BaGa2Se4 (I4/m)
functional: PBEsol
energy of formation: -1.01 eV per atom

Zn3CdTe2S2 (Amm2, orthorhombic)
functional: PBEsol
mean electron mass: 0.10 electron masses

Na2YScTe4 (P2/m)
functional: HSE06
theoretical band gap: 1.63 eV

CuCsCl2 (P4/nmm, tetragonal)
functional: r2SCAN
density: 4.017 g/cm³
mean distance to the nearest neighbour: 2.638 Å
lattice constant a: 4.842 Å
lattice constant c: 9.428 Å
mean distance from the Cu site to its 5 nearest neighbours: 2.510 Å

YSc4N5 (Immm, orthorhombic)
functional: LDA
energy of formation: -2.24 eV per atom

Al4YZn (P-3m1, trigonal), using the MgYAl4 cell parameters
functional: HSE12s
theoretical band gap: 0.00 eV

B2 TiRu (Pm-3m), -3% uniaxial strain along [111]
functional: r2SCAN
lowest optical phonon at the zone centre (negative if imaginary): 225.5 cm⁻¹

W2NbCN2 (Amm2, orthorhombic)
functional: HSE06
theoretical band gap: 0.00 eV

BaCsBr3 (I4/mcm, tetragonal)
functional: optB88-vdW
volume: 45.2 Å³ per atom

FeMnZrP2 (F222, orthorhombic)
functional: AM05
density of states within about 0.4 eV of the Fermi level: 0.680 states/eV per atom

ZnHgCd2Se4 (Amm2, orthorhombic)
functional: Stillinger-Weber (force field)
bulk modulus: 57 GPa

Sn4MgSeTe4 (I4mm, tetragonal)
functional: HSE06
theoretical smallest direct gap: 0.217 eV

2H-WS2 (P63/mmc), +2% uniaxial strain along [1-100]
functional: optB88-vdW
theoretical band gap: 0.96 eV
expt.: unstrained WS2 (P63/mmc): band gap = 1.4 eV (indirect, bulk)

LaBa (P-3m1, trigonal), using the BaSr cell parameters
functional: LDA
density of states within about 0.2 eV of the Fermi level: 1.826 states/eV per atom

wurtzite MgSe (P63mc), -1.5% biaxial strain in the (10-10) plane
functional: BLYP
energy relative to the unstrained cell: 2.633 meV/atom
mean in-plane stress, positive in tension: -1.055 GPa

CaMgAu2Si (I-4m2)
functional: WC
density of states within about 0.2 eV of the Fermi level: 0.515 states/eV per atom

W2NbTa3 (P4/mmm, tetragonal)
functional: PET-OMat-S (machine-learned potential)
energy of formation: -0.06 eV per atom

wulfenite (lead molybdenum oxide) (I4_1/a, tetragonal)
functional: r2SCAN
remark: without LO-TO splitting
top optical phonon: 884 cm⁻¹
expt.: highest zone-centre phonon = 866 cm⁻¹ (powder, Raman)

In2Ga2Al3Sb7 (R3m)
functional: PET-OMat-S (machine-learned potential)
elastic constant C44: 20.72 GPa
Poisson's ratio (Hill average): 0.269
Vickers hardness (empirical estimate): 3.495 GPa
longitudinal speed of sound in a polycrystal: 3.894 km/s
transverse speed of sound in a polycrystal: 2.187 km/s
elastic Debye temperature: 228.4 K

wurtzite BeSe (P63mc), -1.5% biaxial strain in the (11-20) plane
functional: PET-OMat-S (machine-learned potential)
energy relative to the unstrained cell: 4.366 meV/atom
mean in-plane stress, positive in tension: -2.678 GPa

CdMg3S4 (P-43m, cubic)
functional: r²SCAN+D4
static permittivity: 6.8

BaCaN12 (Pm)
functional: PBEsol
theoretical band gap: 3.71 eV

Ni2RuMo (I4/mmm, tetragonal)
functional: r2SCAN
resistivity at 300 K: 40.3 μΩ cm

InCsH4 (F-43m, cubic)
functional: SCAN+rVV10
hole mass (harmonic mean over directions): 1.105 m_e

Zn4FeMn (P4/mmm, tetragonal), +0.8% uniaxial deformation along [100]
functional: PET-OMat-S (machine-learned potential)
volume: 13.6 Å³ per atom

InNiAu2Cu (P3m1, trigonal)
functional: SevenNet-0 (machine-learned potential)
remark: without LO-TO splitting
top optical phonon: 195 cm⁻¹

TiTaSi4 (Cm, monoclinic)
functional: r2SCAN
energy of formation: -0.04 eV per atom

H5NCl2 (Imm2, orthorhombic), under 8 GPa
functional: rVV10
theoretical smallest direct gap: 5.910 eV

Nb5Hf (C2/m)
functional: r2SCAN
lattice constant a: 10.38 Å
lattice constant b: 3.348 Å
lattice constant c: 6.719 Å
density: 9.535 g/cm³
mean distance to the nearest neighbour: 2.818 Å
β of the conventional cell: 106.5 °

Na3KC4N4 (Pm, monoclinic)
functional: r²SCAN+D4
energy of formation: -0.28 eV per atom

AlFe2Ge (Fm-3m, cubic)
functional: WC
density of states within about 0.2 eV of the Fermi level: 0.885 states/eV per atom
mean Fermi velocity: 2.998 10⁵ m/s
largest spin moment on one atom: 0.000 μB

Ca2OTe (P4/nmm)
functional: PET-OMat-S (machine-learned potential)
volume: 23.4 Å³ per atom